{"compound": "orthorhombic AlAs", "space_group": "Pbam", "method": "r2SCAN+rVV10", "volume [Å³ per atom]": 23.2, "measured": "AlAs (F-43m): volume = 22.67 Å³/atom (diffraction)"}
{"compound": "trigonal LaNa3Sb2", "space_group": "P-3m1", "method": "HSE06 hybrid DFT", "calculated band gap [eV]": 0.98}
{"compound": "K2Co(SeO3)2", "space_group": "R-3m", "method": "r2SCAN+U", "largest atomic moment [μB]": 2.65, "magnetisation [T]": 0.00, "lead of parallel spins over the best other order [meV per magnetic atom]": -5}
{"compound": "EuTiO3", "space_group": "I4/mcm", "method": "GGA-PBE", "volume [Å³ per atom]": 12.0, "measured": "EuTiO3 (Pm-3m): volume = 11.91 Å³/atom (diffraction)"}
{"compound": "tetragonal Sn7Ir5", "space_group": "I4mm", "method": "r2SCAN meta-GGA", "volume [Å³ per atom]": 19.9}
{"compound": "orthorhombic NbTl3O4", "space_group": "Imm2", "method": "r2SCAN+rVV10", "density [g/cm³]": 7.81, "energy above competing phases [meV/atom]": 9, "cohesive energy [eV/atom]": 4.87}
{"compound": "orthorhombic Tl5Rb2Br7", "space_group": "Immm", "method": "r2SCAN+rVV10", "volume [Å³ per atom]": 39.7}
{"compound": "tetragonal BaAlGeBi", "space_group": "I4/mmm", "method": "r2SCAN meta-GGA", "density [g/cm³]": 6.31, "energy above competing phases [meV/atom]": 36, "cohesive energy [eV/atom]": 3.52, "states at Fermi level [per eV per atom]": 0.20}